With the study of a defect (r²SCAN, against HSE06's band edges), we obtain for copper substituting for beryllium (CuBe) in Be$_{2}$ZnTe$_{3}$ (Cc, monoclinic) a mid-gap defect formation energy in the most favourable chemical-potential limit of -0.30 eV.
Calculations on LiMg2Zn3Be3ScSe10 (Pm) with r²SCAN yield a computed bandgap of 1.93 eV.
Calculations on Zr$_{3}$Ca$_{2}$O$_{8}$ (P$\bar{1}$, triclinic) with HSE yield a computed bandgap of 5.55 eV.
With r²SCAN, we obtain for Nb$_{3}$Ta$_{4}$Ba$_{2}$O$_{8}$S$_{2}$ (I4/mmm, tetragonal) an atomic volume of 15.3 Å3/atom.
With r²SCAN, we obtain for ULa$_{2}$O$_{6}$ (P2$_{1}$2$_{1}$2$_{1}$, orthorhombic) a bulk modulus K of 111 GPa.
Calculations on Th$_{2}$Sc$_{3}$RbSe$_{6}$(0001) (P$\bar{3}$m1, trigonal) with r²SCAN yield a WF of 2.00 eV.
Calculations on TaTiRhMg$_{2}$O$_{8}$ (C2, monoclinic) with HSE yield a computed bandgap of 3.42 eV.
Calculations on α-Zn$_{2}$BaAs$_{2}$ (Pnma, orthorhombic) with HSE yield a computed minimum direct band gap of 0.76 eV and a computed E$_{gap}$ with SO coupling of 0.70 eV. As measured, Zn2BaAs2 (tetragonal ThCr2Si2-type (beta), I4/mmm) has a band gap of 0.23 eV (ceramic, four-probe dc conductivity).
With r²SCAN+rVV10, we obtain for Y$_{3}$CsN$_{3}$ (I4/mmm, tetragonal) (no spin) an atomic volume of 27.5 Å3/atom.
Calculations on the (0001) surface of K2Sc6S9 (P-31m) with r²SCAN yield a surface energy per unit area of 0.36 J/m^2.
Calculations on olivine-type MnCaGeO$_{4}$ with r²SCAN+U yield an oxygen evolution overpotential η of 0.54 V, a reaction Gibbs energy ΔG of the OH-to-O step of 1.77 eV, a ΔG_OH* of 0.49 eV and an abs(ΔG_O* − ΔG_OH* − 1.6 eV) of 0.17 eV.
Calculations on Ni2SiP3 (R-3) with DFT-LDA yield a magnetization M of 0.00 Bohr magnetons per atom.
With r²SCAN, we obtain for the (110) surface of BeNb4S4 (I4/mcm) a WF of 5.46 eV.
With r²SCAN, we obtain for La3O (P63/mcm) a maximum atomic magnetic moment μ$_{max}$ of 0.13 μ_B, a magnetic polarization J of 0.02 T and an absolute value of the spin polarization at E$_{F}$ of 16 %.
Calculations on Au$_{2}$Ti$_{3}$C$_{2}$(0001) (P6$_{3}$mc, hexagonal) with r²SCAN (remark: on the second side of (0001), O next to Au, H to Au and Ti) yield a dissociative chemisorption energy of H$_{2}$O with fragments on neighbouring sites at the r²SCAN level of 1.06 eV.
With r²SCAN+rVV10, we obtain for MgBi$_{2}$Te$_{4}$ (C2/m, monoclinic) an atomic volume of 33.0 Å3/atom.
With r²SCAN, we obtain for IrCaSi (Pnma, orthorhombic) a magnetization M of 0.00 Bohr magnetons per atom.
With r²SCAN, we obtain for Ru$_{2}$GeSi (Pmma, orthorhombic) a magnetization M of 0.00 Bohr magnetons per atom.
With r²SCAN, we obtain for half-Heusler MgPdSb (F-43m) a magnetization M of 0.00 Bohr magnetons per atom.
With r²SCAN+rVV10, we obtain for CaSrI$_{4}$ (P2$_{1}$2$_{1}$2$_{1}$, orthorhombic) a magnetization M of 0.00 Bohr magnetons per atom.
Calculations on Gd$_{2}$GeO$_{5}$ (P2$_{1}$/c, monoclinic) with r²SCAN yield a mass per unit volume of 7.10 g/cm³, a formation energy with respect to competing phases of -5 meV atom⁻¹ and a cohesive energy of 6.36 eV atom⁻¹. In experiments on it, the density is 7.07 g/cm³.
Calculations on Y8MgCd3Se16 (P-4m2) with HSE yield a computed bandgap of 1.63 eV.
Calculations on CdSr$_{2}$S$_{3}$ (P$\bar{3}$m1, trigonal) with G0W0 with spin-orbit coupling yield a computed bandgap of 3.83 eV.
With r²SCAN, we obtain for Na3La8CuNb4O24 (P-1) a magnetization M of 0.00 Bohr magnetons per atom.